First-principles data

Ta2N (ditantalum nitride) (P-31m) by PET-OMat-S (machine-learned potential) → formation energy -0.94 eV per atom; vs measured: formation enthalpy = -0.9352 eV/atom (298.15 K, combustion bomb calorimetry)
Hf2NbTiN4 (Pmm2) by SevenNet-0 (machine-learned potential) → formation energy -1.60 eV per atom
Cd3HgSSe2Te (Cm) by PBEsol → formation energy -0.44 eV per atom
Ba2Pt (R-3m) by r2SCAN (remark: doubtful: two programs disagree under PBEsol) → formation energy -0.72 eV per atom